Calculated properties

With PBEsol, we obtain for ScZrRu2 in Fm-3m a V/N of 16.4 Å^3/atom.

With r2SCAN, we obtain for niobium carbide in Amm2 a V/N of 11.6 Å^3/atom. Measurements on NbC (Fm-3m) find a volume of 11.16 Å³/atom (diffraction).

With r²SCAN+rVV10, we obtain for MgSc5Ni4 in P4/mmm a V/N of 17.0 Å^3/atom.

With HSE06, we obtain for Ba5S2Se2Te in Cm a V/N of 36.4 Å^3/atom.

With PBEsol, we obtain for Mg2Pd6Sc3Y in I4mm a V/N of 17.4 Å^3/atom.

Calculations on HfO6S2TiZr2 in C2 with rMS-RPBEl yield a V/N of 17.1 Å^3/atom.

With PBEsol, we obtain for Hf8C4N in R-3m a V/N of 14.7 Å^3/atom.

With HSE06, we obtain for AgLiSc2Se4 in Ima2 a V/N of 21.5 Å^3/atom.

Calculations on In2MgO6Sn in R3 with r2SCAN yield a V/N of 12.0 Å^3/atom.

Calculations on BaRh2Si2 in P21/c with PET-OMAD-S (machine-learned potential) yield a V/N of 20.0 Å^3/atom.

Calculations on AlAsCdSe in R3m with PBEsol yield a V/N of 25.2 Å^3/atom.

With PBEsol, we obtain for FeMnRhSi in F-43m a V/N of 11.8 Å^3/atom.

Calculations on TaCoNiAl in F-43m with SevenNet-l3i5 (machine-learned potential) yield a V/N of 13.2 Å^3/atom.

With r²SCAN+D3(BJ), we obtain for ReS4Se2W2 in Cm a V/N of 18.7 Å^3/atom.

Calculations on Al2Ga2P3Sb in Pm with LDA yield a V/N of 22.0 Å^3/atom.

Calculations on HfLiAu3Hg in Cm with r2SCAN yield a V/N of 18.4 Å^3/atom.

With PBEsol, we obtain for Hf2TiMo9 in Immm a V/N of 16.0 Å^3/atom.

With r2SCAN, we obtain for AlGa2InP3Sb in Pm a V/N of 23.8 Å^3/atom.

With rVV10, we obtain for S4SnZr in Cm a V/N of 23.7 Å^3/atom.

With PET-OMat-S (machine-learned potential), we obtain for ZrMnIn3 in P2/m (remark: not the ground state) a V/N of 21.2 Å^3/atom.

Calculations on Ag4CuZn5 in P4/mmm with PET-MAD-S 1.6 (machine-learned potential) yield a V/N of 14.9 Å^3/atom.

With PET-MAD-S 1.6 (machine-learned potential), we obtain for CaAg2GeF8 in Cmmm a V/N of 15.6 Å^3/atom.

With HSE06, we obtain for BaSr3Se3Te in Immm a V/N of 34.2 Å^3/atom.

Calculations on CoCrV2 in P4/mmm with PBEsol yield a V/N of 11.7 Å^3/atom.

With PBEsol, we obtain for AgGa2NaTe4 in I-4 a V/N of 31.7 Å^3/atom.

Calculations on F6SnSr in R-3m with PBEsol yield a V/N of 13.7 Å^3/atom.

With r2SCAN, we obtain for CTi3Tl in Pm-3m a V/N of 15.2 Å^3/atom.

With r2SCAN, we obtain for Br5ClKMgSb in P1 a V/N of 33.9 Å^3/atom.

Calculations on Y3PAs2 in C2/m with HSE06 yield a V/N of 23.9 Å^3/atom.

With EAM (force field), we obtain for AuCuNi2 in P4mm a V/N of 12.8 Å^3/atom.

Calculations on Co4GeNi2Ru2Si3 in Pm with HSE06 (remark: doubtful) yield a V/N of 11.8 Å^3/atom.

Calculations on Rb2MgCdF6 in Fm-3m with PBEsol yield a V/N of 15.1 Å^3/atom.